With PBEsol, we obtain for ZnNi2Si (Fm-3m) (on the lattice of Ni2ZnGe) a net magnetic moment μ of 0.00 μB per atom.

With r²SCAN, we obtain for MnGeS2 (C2/m) (-1.5% biaxial strain in the (001) plane) a net magnetic moment μ of 0.00 μB per atom.

With PBE, we obtain for AgCo3W2 (R-3m) a net magnetic moment μ of 0.74 μB per atom.

In the lab, unstrained Co (fcc, Fm-3m) shows a saturation moment per atom of 1.7 μB (bulk phase value). Calculations on cobalt (Co) (Fm-3m) (-1.2% biaxial strain in the (001) plane) with PW91 yield a net magnetic moment μ of 1.66 μB per atom.

Experimentally, PtCo (CuAu type, P4/mmm) has a saturation moment per atom of 1 μB (0 K, ordered state). With WC, we obtain for PtCo (Pm-3m) a net magnetic moment μ of 1.16 μB per atom.

Calculations on Mn3Cr3O8 (R-3m) with r²SCAN (remark: not the ground state) yield a net magnetic moment μ of 1.64 μB per atom.

With PBE, we obtain for Mn2LiS4 (Fd-3m) (-2.25% uniaxial strain along [110]) a net magnetic moment μ of 0.72 μB per atom.

Experimentally, unstrained Fe0.5Ni0.5 (alloy, Fm-3m) has a saturation moment per atom of 1.69 μB (experimental value quoted from Swartzendruber et al.). Calculations on FeNi (C2/m) (-1.5% biaxial strain in the (001) plane) with LDA yield a net magnetic moment μ of 1.61 μB per atom.

With PBE, we obtain for Fe5Mn5Si6 (Amm2) a net magnetic moment μ of 1.28 μB per atom.

With WC, we obtain for Pd2NdSi2 (I4/mmm) (+2.4% biaxial strain in the (001) plane) a net magnetic moment μ of 0.67 μB per atom.

With PBEsol, we obtain for MnBaSb2 (I4/mmm) a net magnetic moment μ of 0.00 μB per atom.

With rev-vdW-DF2, we obtain for MnBr2 (C2/m) (at 4.5 GPa) a net magnetic moment μ of 0.00 μB per atom.

Calculations on manganese phosphorus trisulfide (MnPS3) (C2/m) (+2.4% biaxial strain in the (001) plane, other dimensions held) with rev-vdW-DF2 yield a net magnetic moment μ of 0.00 μB per atom.

With PBEsol, we obtain for Mn5Co3 (I4/mmm) a net magnetic moment μ of 0.08 μB per atom.

With PBE, we obtain for MoCrC2 (R-3m) a net magnetic moment μ of 0.43 μB per atom.

With TPSS, we obtain for C14 Fe2Nb a net magnetic moment μ of 0.84 μB per atom.

Calculations on CoMgSiO4 (Pnma) with r²SCAN yield a net magnetic moment μ of 0.00 μB per atom.

With r²SCAN, we obtain for Mn3FeF10 (P21/c) a net magnetic moment μ of 1.36 μB per atom.

With LDA, we obtain for W4MnFeB4 (P4/m) a net magnetic moment μ of 0.32 μB per atom.

With PBE, we obtain for TiCoNiAg (P4mm) a net magnetic moment μ of 0.04 μB per atom.

Calculations on Sn6Mn6Mg (P6/mmm) (-1.5% biaxial strain in the (0001) plane) with PBEsol yield a net magnetic moment μ of 1.01 μB per atom.

Calculations on ReSnSe4 (P2/m) with r²SCAN (remark: doubtful) yield a net magnetic moment μ of 0.23 μB per atom.

Calculations on MnTi3Cs2O9 (C2/m) with PBE+U yield a net magnetic moment μ of 0.00 μB per atom.

Calculations on PbV2SnO7 (Ima2) with PBE+U yield a net magnetic moment μ of 0.00 μB per atom.

Calculations on MnNiP (P-62m) (-0.8% biaxial strain in the (11-20) plane) with PBEsol yield a net magnetic moment μ of 0.74 μB per atom.

Calculations on Cd3Fe7Ba2O14 (C2/m) with r²SCAN yield a net magnetic moment μ of 0.00 μB per atom.

With r²SCAN, we obtain for VTiHf2O8 (Cm) (+2% biaxial strain in the (100) plane, other dimensions held) a net magnetic moment μ of 0.08 μB per atom.

With WC, we obtain for GaCu2Co (P4mm) (on the lattice of CoCu2Al) a net magnetic moment μ of 0.06 μB per atom.

With LDA, we obtain for FeCdO2 (P4/mmm) a net magnetic moment μ of 0.75 μB per atom.

Calculations on L12 Fe3Pd (Pm-3m) with r²SCAN+rVV10 yield a net magnetic moment μ of 2.25 μB per atom.

Calculations on MoNi6O12 (R-3) with r²SCAN yield a net magnetic moment μ of 0.32 μB per atom.

Experiment gives unstrained Fe0.5Co0.5 (Pm-3m) a saturation moment per atom of 2.42 μB (magnetization). With vdW-DF, we obtain for CoFe (Cmmm) (+1% uniaxial strain along [001]) a net magnetic moment μ of 2.13 μB per atom.